When SnCo4 (R-3m) is calculated with r²SCAN, the net spin moment is 1.48 μ_B/atom.

When NiB4 (R-3m) ((0001) biaxial strain, ε = +0.8%) is calculated with PBEsol, the atomic volume is 7.3 Å³ per atom.

Experimentally, unstrained CdS (zincblende, F-43m) has a band gap of 2.4 eV (300 K, direct). When zinc-blende CdS (F-43m) (+1.5% shear strain between [110] and [001]) is calculated with LDA, the calculated electronic band gap is 0.88 eV.

When Ge5STe4 (R-3m) is calculated with MACE-MPA-0 (machine-learned potential), the lowest zone-center optical phonon frequency (negative if imaginary) is -91.41 cm⁻¹.

We ran PBEsol on NbTaAs2 (Cm) and found that its calculated electronic band gap is 0.00 eV.

We ran AM05 on HgCd4O5 (C2/m) and found that its calculated electronic band gap is 0.00 eV.

We ran DD-r2SCANH on Co2Nb2SiGe (P-4m2) (-2.4% strain applied along the [001] axis) and found that its calculated electronic band gap is 1.24 eV.

We ran r²SCAN on ZnB2SiO6 (R-3) (using the NiB2SiO6 cell parameters) and found that its mean nearest-neighbour (NN) spacing is 1.487 angstrom and its Zn-site bond length averaged over the 6 nearest neighbours is 2.111 angstrom.

We ran HSE06 on Al4Ag2PtIr (P4mm) (+3% strain applied along the [100] axis) and found that its calculated electronic band gap is 0.00 eV.

When NbTiCrN3 (I4mm) is calculated with HSE06 (remark: not the ground state), the net spin moment is 0.44 μ_B/atom.

We ran r2SCAN+rVV10 on MoVPtS6 (Cm) (pressure: 1 GPa) and found that its cell parameter a is 12.20 angstrom, its b lattice parameter is 3.313 angstrom, its lattice parameter c is 7.987 angstrom, its density is 5.658 g/cm^3, its mean nearest-neighbour (NN) spacing is 2.352 angstrom and its shortest S–X distance (X in the first shell) is 2.311 angstrom.

When Rb2MgMnF6 (P4/mmm) is calculated with LDA+U (remark: not the ground state), the largest single-site spin moment (m_max) is 4.547 Bohr magnetons.

When Sr2TeSeV4O16 (C2/m) (pressure: 6 GPa) is calculated with r²SCAN, the maximum first-shell O–neighbour separation r_max is 1.747 angstrom and the (V − V_0)/V_0 is -11.81 %.

When Hg3STe2 (Imm2) is calculated with PBEsol, the lowest zone-center optical phonon frequency (negative if imaginary) is 19.88 cm⁻¹.

When HfZrN2O (I4mm) is calculated with HSE06, the calculated direct gap E_g,dir is 3.219 eV, the arithmetic mean of the Voigt and Reuss shear moduli is 46.11 GPa, the Young's modulus (Voigt–Reuss–Hill average) is 126.8 GPa, the elastic stiffness c11 is 212.8 GPa, the elastic stiffness c12 is 139.1 GPa and the elastic stiffness c13 is 132.5 GPa.

When Co3PtCu2 (Amm2) (on the lattice of Co3NiCu2) is calculated with PBEsol, the net spin moment is 0.88 μ_B/atom.

We ran r2SCAN+rVV10 on Ga2Sr6O (Fm-3m) and found that its formation energy is -0.79 eV/atom.

When Pt2Si3 (P63/mmc) (+0.5% strain applied along the [11-20] axis) is calculated with PBEsol, the atomic volume is 15.8 Å³ per atom.

We ran PET-MAD-S 1.6 (machine-learned potential) on PtCsF6 (R-3m) and found that its formation energy is -1.95 eV/atom.

We ran HSE06+D3 on Al3Ga5Se5S3 (P3m1) and found that its atomic volume is 24.0 Å³ per atom.

We ran BLYP on NbIr2 (P6/mmm) and found that its elastic stiffness c13 is 142.2 GPa, its elastic stiffness c44 is 35.73 GPa, its Hill-averaged Poisson ratio is 0.413, its speed of sound (longitudinal, polycrystalline) is 4.478 km s⁻¹, its transverse sound velocity v_t of the polycrystalline aggregate is 1.723 km s⁻¹ and its Debye temperature from elastic constants is 229.2 K.

We ran DD-RSH-CAM on hexagonal Pm2O3 (remark: 4f levels left out) and found that its calculated electronic band gap is 6.22 eV.

When ZrAl3 (I4/mmm) is measured, the Poisson's ratio is 0.19 (single crystal) and the Debye temperature is 577 K (single crystal, 295 K, from elastic constants, ultrasonic velocities). When L12 ZrAl3 (Pm-3m) is calculated with PBEsol, the Hill-averaged Poisson ratio is 0.232, the speed of sound (longitudinal, polycrystalline) is 6.946 km s⁻¹, the transverse sound velocity v_t of the polycrystalline aggregate is 4.102 km s⁻¹ and the Debye temperature from elastic constants is 527.4 K.

When In7PAs4Sb2 (R3m) ((10-10) biaxial strain, ε = +1.5%) is calculated with r²SCAN, the strain energy per atom is 3.873 meV per atom and the avg. in-plane stress (+ = tension) is 1.415 GPa.

When ZrW2S5Te (Cm) is calculated with PET-MAD-S 1.6+D3(BJ) (machine-learned potential), the formation energy is -1.07 eV/atom.

We ran PBEsol on Sr2NiO2Cl2 (I4/mmm) (spins alternating (001) planes) and found that its net spin moment is 0.00 μ_B/atom.

When unstrained PtF4 (Fdd2) is measured, the volume is 12.71 Å³/atom (293 K, diffraction). When PtF4 (I41md) (-0.75% strain applied along the [110] axis) is calculated with PET-OMAD-S (machine-learned potential), the atomic volume is 12.9 Å³ per atom.

As measured, MnSr2Ge2OS6 (tetragonal, P-421m) has a = 9.51 Å and a density of 3.45 g/cm³ (calculated from lattice parameters, X-ray). We ran r²SCAN on melilite-type MnSr2Ge2OS6 (spin-paired calculation) and found that its cell parameter a is 9.391 angstrom, its lattice parameter c is 6.144 angstrom, its density is 3.578 g/cm^3 and its mean nearest-neighbour (NN) spacing is 2.207 angstrom.

We ran r²SCAN on PtCr8 (I4/mmm) and found that its elastic stiffness c33 is 426.9 GPa, its elastic stiffness c44 is 99.87 GPa, its Hill-averaged Poisson ratio is 0.331, its speed of sound (longitudinal, polycrystalline) is 6.547 km s⁻¹, its transverse sound velocity v_t of the polycrystalline aggregate is 3.289 km s⁻¹ and its Debye temperature from elastic constants is 481.3 K.

When Mg4Se2I3Br (Cm) is calculated with HSE06+D3(BJ), the formation energy is -1.55 eV/atom.

We ran LDA on Nb2GeSTe (P3m1) and found that its atomic volume is 20.7 Å³ per atom.

When Hg7CdS5Se3 (P3m1) is calculated with SevenNet-0 (machine-learned potential), the formation energy is -0.22 eV/atom.